Compound & Space group & System & Theory & Remark & Result & experimental value \\
\hline
Pd3AuSb8 & R-3 & - & DFT-r2SCAN & - & atomic volume 23.6 Å³ per atom & - \\
Pd$_{2}$Cu(001) & I4/mmm, #139 & 11.0 Å thin film & r²SCAN+SOC & - & electron work function 5.07 eV & - \\
In$_{3}$Ga$_{2}$PAs$_{4}$ & Imm2, #44 & - & MACE-MPA-0 (machine-learned potential) & - & atomic volume 26.7 Å³ per atom & - \\
La$_{3}$Sb(311) & Pm-3m, #221 & 8.9 Å thin film & DFT-PBEsol & - & calculated electronic band gap 0.00 eV & - \\
Hf$_{2}$Pt$_{2}$InSb & Fdd2, #43 & V$_{In}$[0], supercell size: 24 atoms & DFT-r2SCAN & - & average outward relaxation of the first-neighbor shell around the defect -0.013 Å; largest atomic shift in the host crystal 0.086 Å & - \\
Ba$_{2}$Mg$_{2}$Sb$_{2}$O & P6$_{3}$/mmc, #194 & V$_{Ba}$[0] (6-fold site), supercell size: 42 atoms & TASK & doubtful: the moment doesn't fit the electron count, so bands are partly filled on this k-mesh & total magnetization of the cell 1.219 Bohr magnetons; highest spin magnetic moment among all atomic sites 0.073 Bohr magnetons & - \\
WPt12Cu3 & P4/mmm & Ni substituting for Pt (site 5 of 5), 4.17% Ni & AM05 & - & near-Fermi-level density of states (DOS, window half-width ≈ 0.4 eV) 0.889 states/eV per atom; spin polarization ratio near the Fermi energy -2.93 %; total magnetization of the cell 0.786 Bohr magnetons; highest spin magnetic moment among all atomic sites 0.443 Bohr magnetons & - \\
BaNi$_{2}$Al$_{9}$ & P6/mmm, #191 & Cu$_{Ni}$, substituted fraction x = 1/4 & MACE-MPA-0 (machine-learned potential) & - & substitution energy 1.33 eV & - \\
In$_{2}$GaBP$_{4}$ & Pm, #6 & Ga$_{In}$[0] (site 1 of 2), 32 atoms per supercell, pure elements as reference & DFT-PBEsol & - & formation energy E$_{f}$ -0.62 eV & - \\
Co$_{5}$Pd$_{2}$Ni & R3m, #160 & - & DFT-PBEsol & doubtful & near-Fermi-level density of states (DOS, window half-width ≈ 0.4 eV) 1.111 states/eV per atom; spin polarization ratio near the Fermi energy -62.27 % & - \\
Ag$_{4}$SnSb(110) & P4/mmm, #123 & 7.8 Å thin film & r²SCAN+D3(BJ) & - & surface energy per unit area 0.67 J m⁻² & - \\
CaGeP$_{2}$O$_{8}$ & C2/c, #15 & Si$_{Ge}$, substituted fraction x = 1/4 & DFT-HSE06 & - & calculated maximum gap around the Fermi energy 6.642 eV; calculated ε(lowest unoccupied) − ε(highest occupied) 6.642 eV & - \\
SrYAuSe$_{3}$(010) & P2$_{1}$/m, #11 & 6.1 Å thin film & DFT-HSE06 & - & valence band maximum below the vacuum level 4.91 eV & - \\
Y3RhPd2In2Sn & Amm2 & - & DFT-PBEsol & - & atomic volume 20.9 Å³ per atom & - \\
In$_{5}$Al$_{2}$NP$_{6}$ & Cm, #8 & Cd$_{In}$ (site 1 of 5), 6.67% Cd-doped & HLE16 & - & calculated maximum gap around the Fermi energy 1.208 eV; calculated ε(lowest unoccupied) − ε(highest occupied) 0.000 eV & - \\
Y8AsP3Te4 & R-3m & Sc substituting for Y (next to 1 As, 2 P and 3 Te), 1 in 16 & PET-OMat-S (machine-learned potential) & - & substitution energy 0.52 eV & - \\
Zr$_{3}$InC(110) & C2/m, #12 & 8.4 Å thin film & r²SCAN+SOC & - & surface energy per unit area 1.80 J m⁻² & - \\
YTe$_{2}$(100) & P4/nmm, #129 & 19.7 Å thin film & r²SCAN+SOC & doubtful & near-Fermi-level density of states (DOS, window half-width ≈ 0.2 eV) 0.245 states/eV per atom & - \\
WCrFeAl & F-43m, #216 & - & PBEsol+SOC & - & calculated electronic band gap 0.00 eV & - \\
beta-TaNO & - & - & MS2 & - & calculated maximum gap around the Fermi energy 2.071 eV; calculated ε(lowest unoccupied) − ε(highest occupied) 2.071 eV & optical gap = 2.4 eV (at an unstated temperature, by diffuse reflectance) \\
Cs4SeSO6 & P3m1 & - & r²SCAN+D3(BJ) & doubtful: it includes the strain energy of another functional's geometry & enthalpy of mixing ΔH$_{mix}$ from the P-3m1 end members Cs$_{2}$SO$_{3}$ and Cs$_{2}$SeO$_{3}$ 0.953 meV/atom & - \\
ScNiSn(100) & Pnma, #62 & 9.9 Å thin film & DFT (LDA) & - & electron work function 4.28 eV & - \\
Sc$_{2}$NiGa(110) & P4/mmm, #123 & 4.5 Å thin film & DFT-HSE06 & doubtful: it includes the strain energy of another functional's geometry & surface energy per unit area 1.36 J m⁻² & - \\
clinopyroxene magnesium metagermanate & C2/c, #15 & Sn$_{Ge}$, substituted fraction x = 1/8 & DFT-PBEsol & - & substitution energy 1.17 eV & - \\
Y$_{4}$RuCu$_{3}$(110) & P4/mmm, #123 & 9.6 Å thin film & DFT-PBEsol & - & surface energy per unit area 1.26 J m⁻² & - \\
Mg$_{2}$PbSnS$_{4}$ & P2/m, #10 & V$_{Mg}$[0] (site 2 of 2), supercell size: 32 atoms & DFT-PBEsol & doubtful & calculated maximum gap around the Fermi energy 0.273 eV & - \\
PdAu$_{3}$In$_{2}$(100) & C2/m, #12 & 5.9 Å thin film & BEEF-vdW & doubtful: the k-mesh, or the interpolation on it, may be too coarse & electron work function 4.56 eV & - \\
LaZn$_{3}$Al & I4mm, #107 & - & SevenNet-l3i5 (machine-learned potential) & - & atomic volume 20.2 Å³ per atom & - \\
Sn$_{6}$SiGe$_{3}$ & Imm2, #44 & - & DFT-r2SCAN & - & formation enthalpy 0.10 eV/atom & - \\
TiAg & - & (101)-cut slab, around 14 Å in thickness & DFT-HSE06 & - & electron work function 4.11 eV & - \\
Hf$_{2}$RuZn & P4/mmm, #123 & Zn$_{Ru}$[0], supercell size: 32 atoms & r²SCAN+SOC & - & near-Fermi-level density of states (DOS, window half-width ≈ 0.4 eV) 0.376 states/eV per atom & - \\
Sc$_{2}$N(11-20) & P6$_{3}$mc, #186 & 6.4 Å thin film & DFT-HSE06 & doubtful: it includes the strain energy of another functional's geometry & surface energy per unit area 1.69 J m⁻² & - \\